DFT results

rock-salt ZrN (Fm-3m), +3% biaxial strain in the (001) plane by GGA-PBEsol -> atomic volume 12.4 Å3/atom; vs measured: unstrained ZrN (Fm-3m): volume = 11.99 Å³/atom (diffraction)
CoAs2 (P21/c) by GGA-PBEsol -> atomic volume 15.1 Å3/atom; vs measured: volume = 15.42 Å³/atom (diffraction)
monoclinic HfVNb2N4 (P2/m), +1.6% isotropic strain within the (100) plane by GGA-PBE -> atomic volume 10.7 Å3/atom
rhombohedral ordered Hf0.2Zr0.8Se2 (R-3m) by MACE-MPA-0 (machine-learned potential) -> atomic volume 23.7 Å3/atom
InGaTiAs3 (P3m1) by SevenNet-0 (machine-learned potential) -> atomic volume 25.6 Å3/atom
TiO2-II (Pbcn) by SevenNet-0 (machine-learned potential) -> atomic volume 10.5 Å3/atom; vs measured: TiO2 (P42/mnm): volume = 10.40 Å³/atom (diffraction)
tetragonal Sr2TiNbO6 (P4/mmm), -1.5% isotropic strain within the (001) plane by MACE-MPA-0 (machine-learned potential) -> atomic volume 12.7 Å3/atom
Fe3Co3Si2 (R3m), +1% biaxial strain in the (0001) plane by LDA -> atomic volume 10.5 Å3/atom
monoclinic ordered In0.5Al0.5N (Cm), uniaxial strain ε = +1.5% along [100] by LDA -> atomic volume 12.5 Å3/atom
tetragonal MgAl2 (I4/mmm), at 4 GPa by GGA-PBEsol -> atomic volume 17.0 Å3/atom
tetragonal Mg2Mn2N (P4/mmm), uniaxial strain ε = +1% along [100] by GGA-PBE (remark: not the ground state) -> atomic volume 13.9 Å3/atom
hexagonal Sc2In (P6_3/mmc), -1.2% isotropic strain within the (10-10) plane by GGA-PBEsol -> atomic volume 22.0 Å3/atom
hexagonal NaNbS2 (P6_3/mmc), -1.5% isotropic strain within the (10-10) plane by GGA-PBEsol -> atomic volume 17.2 Å3/atom; vs measured: unstrained NaNbS2 (P63/mmc): volume = 17.81 Å³/atom (diffraction)
rhombohedral PbCdSSe (R3m), +3% isotropic strain within the (11-20) plane by PET-OMAD-S (machine-learned potential) -> atomic volume 24.5 Å3/atom
trigonal Nb5MoC3B3 (P3m1) by r²SCAN -> atomic volume 11.6 Å3/atom
rutile PtO2 by GGA-PBE -> atomic volume 11.4 Å3/atom